crystal & symmetry & case & experiment & method & remark & result \\
\hline
CsNbSe₄Tl₂ & I4̄2m & lattice fixed to that of CsTl₂NbS₄ & - & DFT-HSE06 & - & calculated VBM–CBM gap 2.7 eV \\
BiLa₂Te₂Y & Imm2 & - & - & PET-OMat-S (machine-learned potential) & - & lowest optical phonon frequency at Γ (imaginary shown as negative) 39.57 cm-1 \\
A-site-ordered spinel Cr₄CuInSe₈ & - & all spins aligned parallel & Cr4CuInSe8 (cubic breathing-pyrochlore spinel, Cu/In ordered, F-43m): a = 10.555 Å (150 K, neutron powder diffraction) & DFT-PBEsol & - & unit-cell edge length a 10.51 Å; theoretical density 5.832 g/cm3; average nearest-neighbor distance 2.483 Å \\
Co₃Fe₂Ni₂ & Imm2 & 15 GPa & - & DFT-PBEsol & - & mean density of states in a window of roughly ±0.2 eV centred on EF 1.432 states/eV per atom; electron spin polarization in an energy window around EF -8.94 %; highest spin moment of any atom 1.673 Bohr magnetons \\
Sn4Pb2S3Te3 & P2/m & - & - & DFT-PBEsol & - & volume 29 Å3/atom \\
FeC4O4 & Ibam & +1% uniaxial strain along [100] & - & rev-vdW-DF2 & - & hole conductivity effective mass (directional harmonic mean) 2.430 m_e; E(ε) − E(0) -0.046 meV per atom; stress along the uniaxial loading direction (positive for tension) 0.202 GPa \\
Ba₂CdF₂Se₂ & P4̄m2 & applied [100]–[001] shear of +3.6% & - & DFT-PBEsol & - & conduction-band effective mass 0.29 m_e \\
CoNi₅ & P4/mmm & ε_biax = +1% in the (001) plane & - & DFT-PBEsol & - & (001) out-of-plane strain -1.110 % \\
Ba₃O₅Sn & P4̄3m & - & - & MACE-MPA-0 (machine-learned potential) & doubtful: the cell is unstable against strain in DFT & GH 2.69 GPa; polycrystalline Young's modulus (Hill) 7.95 GPa; single-crystal elastic constant C11 80.79 GPa; single-crystal elastic constant C12 57.87 GPa; single-crystal elastic constant C44 0.35 GPa; Voigt-Reuss-Hill Poisson ratio ν_VRH 0.480 \\
CuPt₄Ti & F4̄3m & - & - & EAM (force field) & - & lowest optical phonon frequency at Γ (imaginary shown as negative) -42.14 cm-1 \\
MnPd₆Rh & Fmmm & - & - & MACE-MPA-0 (machine-learned potential) & - & GH 56.46 GPa; polycrystalline Young's modulus (Hill) 150.5 GPa; Voigt-Reuss-Hill Poisson ratio ν_VRH 0.333; polycrystalline longitudinal sound velocity 4.556 km s⁻¹; polycrystalline shear wave velocity 2.281 km s⁻¹; ΘD (elastic) 307.3 K \\
Hf₄Ir & Ibam & - & - & DFT-PBEsol & - & volume 21 Å3/atom \\
HgZnO2 & I41/amd & - & - & DFT (LDA) & doubtful: it includes the strain energy of another functional's geometry & E_f -1.1 eV/atom \\
Al₂CuPt & Imm2 & - & - & MACE-MPA-0 (machine-learned potential) & - & volume 14 Å3/atom \\
ordered InAs₀.₂₅Sb₀.₇₅ & I4̄2m & - & - & PET-OMAD-S (machine-learned potential) & - & volume 33 Å3/atom \\
BIn₃N₂P₂ & P3m1 & ε_biax = -3.6% in the (0001) plane & - & DFT-r2SCAN & - & (0001) out-of-plane strain 1.925 % \\
CaCd₂O₄Sn & P1 & - & - & MACE-MPA-0+D3(BJ) (machine-learned potential) & - & volume 17 Å3/atom \\
Hf2ZrNbS8 & P3m1 & at 8 GPa & - & HSE06+D3(BJ) & - & mean density of states in a window of roughly ±0.4 eV centred on EF 0.166 states/eV per atom \\
S₂Se₂V₅ & C2/m & ε_biax = +3.6% in the (001) plane & - & PET-OMat-S (machine-learned potential) & - & E(ε) − E(0) 24.06 meV per atom; mean in-plane stress σ∥ (positive = tensile) 6.897 GPa \\
H₆MgPbSr & P3m1 & - & - & HSEsol & - & volume 12 Å3/atom \\
ordered Mg₀.₂₅Zn₀.₇₅O & Pmc2₁ & - & - & r²SCAN+D4 & - & conduction-band effective mass 0.25 m_e \\
lanthanum vanadium trioxide & Imma & - & LaVO3 (perovskite, Pnma): optical gap = 1.0 eV (approximate value) & WC & - & calculated VBM–CBM gap 0.0 eV \\
Cd2Sn2S3Se & R-3m & - & - & DFT-PBEsol & - & E_f -0.5 eV/atom \\
As₂Au₄Ca & R3̄m & - & - & DFT-HSE06 & - & calculated VBM–CBM gap 0.0 eV \\